{"formula": "Cu2ZnSiS2Te2", "sg": "C2", "case": "+1.5% biaxial strain in the (001) plane", "xc": "HSE", "calculated band-gap energy [eV]": 1.76}
{"formula": "Ba4AgZn", "sg": "P4/mmm", "xc": "GGA-PBEsol", "calculated band-gap energy [eV]": 0.00}
{"formula": "InSb3Se3Te3", "sg": "Pm", "xc": "HSE", "calculated band-gap energy [eV]": 0.50}
{"formula": "WMo2Ni", "sg": "I4/mmm", "xc": "AM05", "calculated band-gap energy [eV]": 0.00}
{"formula": "2H-copper aluminum dioxide", "sg": "P63/mmc", "case": "+0.8% biaxial strain in the (10-10) plane", "xc": "MGGAC", "calculated band-gap energy [eV]": 2.19}
{"formula": "CaMg6Y", "sg": "P-6m2", "xc": "HSE", "calculated band-gap energy [eV]": 0.00}
{"formula": "Cd2Pb2SeTe3", "sg": "R3m", "xc": "GW (G0W0@r²SCAN)", "calculated band-gap energy [eV]": 1.29}
{"formula": "MAX-phase Ti2CGe", "case": "+1.5% biaxial strain in the (10-10) plane", "xc": "HSE03", "calculated band-gap energy [eV]": 0.00, "experiment": "unstrained Ti2CGe (P63/mmc): band gap 0 eV (a metal, no gap)"}